Computed values

TlCuCl2F [Cmme, #67] | r²SCAN+rVV10 | atomic volume 20.1 A^3/atom
LaPd3Ga2 [P6/mmm, #191] | r2SCAN | atomic volume 18.3 A^3/atom
V8O7F2 [P-3m1, #164] | r²SCAN+rVV10 | atomic volume 10.0 A^3/atom
CoB [P213, #198] | r2SCAN | atomic volume 7.8 A^3/atom; vs measured: CoB (Pnma): volume = 7.86 Å³/atom (diffraction)
Co5O8 [F-43m, #216] | r2SCAN | atomic volume 9.7 A^3/atom
V2O5 [Cc] | r2SCAN | atomic volume 10.6 A^3/atom; vs measured: V2O5 (Pmmn): volume = 12.80 Å³/atom (292 K, diffraction)
Li3Ag2FeCl8 [C2/m, #12] | r²SCAN+U | atomic volume 20.9 A^3/atom
alpha-MnSe [Fm-3m, #225] | r2SCAN | atomic volume 19.9 A^3/atom; vs measured: volume = 20.66 Å³/atom (diffraction)